Computed values

Compound & Symmetry & Method & Result & lab value \\
\hline
TaMo3 & P4/mmm & GGA-PBEsol & ρ 12.29 g/cm³; nearest-neighbor distance averaged over all atoms 2.730 Å; lattice constant a 3.161 Å; cell length c 6.338 Å; mean distance between the tantalum site and the 8 closest atoms 2.761 Å & - \\
w-BN & - & GGA-PBEsol & ρ 3.501 g/cm³; nearest-neighbor distance averaged over all atoms 1.560 Å; lattice constant a 2.542 Å; cell length c 4.205 Å; shortest B–X distance (X any atom) 1.560 Å & density 3.48 g/cm³ (wurtzite, 300 K), a = 2.553, c = 4.228 Å (wurtzite, XRD) \\
PbPtSeTe & R3m & GGA-PBEsol & ρ 10.13 g/cm³; nearest-neighbor distance averaged over all atoms 2.759 Å; lattice constant a 3.796 Å; cell length c 23.98 Å; mean distance between the platinum site and the 6 closest atoms 2.608 Å & - \\
LaIn$_{3}$ & Pm$\bar{3}$m & GGA-PBEsol & ρ 7.715 g/cm³; nearest-neighbor distance averaged over all atoms 3.326 Å; lattice constant a 4.703 Å; mean distance between the lanthanum site and the 12 closest atoms 3.326 Å & a = 4.732 Å \\
wurtzite CdS & - & GGA-PBEsol & ρ 4.833 g/cm³; nearest-neighbor distance averaged over all atoms 2.525 Å; lattice constant a 4.130 Å; cell length c 6.722 Å; mean distance between the cadmium site and the 4 closest atoms 2.526 Å & density 4.82 g/cm³ (300 K), a = 4.16, c = 6.76 Å (wurtzite, 300 K) \\
hcp Mg & P6$_{3}$/mmc & GGA-PBEsol & ρ 1.794 g/cm³; nearest-neighbor distance averaged over all atoms 3.157 Å; lattice constant a 3.180 Å; cell length c 5.137 Å; mean distance between the magnesium site and the 12 closest atoms 3.169 Å & density 1.74 g/cm³ (HCP, 298 K), a = 3.209, c = 5.21 Å (hcp, 298 K) \\
B2 CaCd & Pm$\bar{3}$m & GGA-PBEsol & ρ 4.722 g/cm³; nearest-neighbor distance averaged over all atoms 3.266 Å; lattice constant a 3.771 Å; mean distance between the calcium site and the 8 closest atoms 3.266 Å & a = 3.83 Å (bcc) \\
ordered Cd$_{0.25}$Hg$_{0.75}$S & P$\bar{4}$3m & GGA-PBEsol & ρ 6.897 g/cm³; nearest-neighbor distance averaged over all atoms 2.537 Å; lattice constant a 5.875 Å; average distance from Hg to its 4 nearest neighbors 2.549 Å; average distance from Cd to its 4 nearest neighbors 2.530 Å & - \\